| Compound | Space group | Case | Method | Remark | Result | lab value |
|---|---|---|---|---|---|---|
| PVO₄ | Cmmm, No. 65 | ε_biax = +2.4% in the (001) plane | rVV10 | - | density of states N(E) averaged over approximately EF ± 0.4 eV 0.341 states/eV per atom; largest atomic spin magnetic moment 1.300 μB | PVO4 (Cmcm): ordered moment = 0.8 μB (for V, at 2 K, by neutron diffraction, on a powder) |
| VNb₃O₈ | Cmmm, No. 65 | uniaxial strain ∥ [010]: -3% | r2SCAN meta-GGA | not the ground state | density of states N(E) averaged over approximately EF ± 0.4 eV 0.296 states/eV per atom; spin polarization near EF 69.67 %; E_strain 13.26 meV atom⁻¹; uniaxial stress (tension positive) -12.35 GPa | - |
| K3W2OBr10 | I4/mmm | - | DFT (PBE) | doubtful | density of states N(E) averaged over approximately EF ± 0.4 eV 0.616 states/eV per atom | - |
| Si₇C₄Ge₃ | R3m, No. 160 | under 1.5 GPa | PBE+D2 | - | density of states N(E) averaged over approximately EF ± 0.4 eV 0.238 states/eV per atom | - |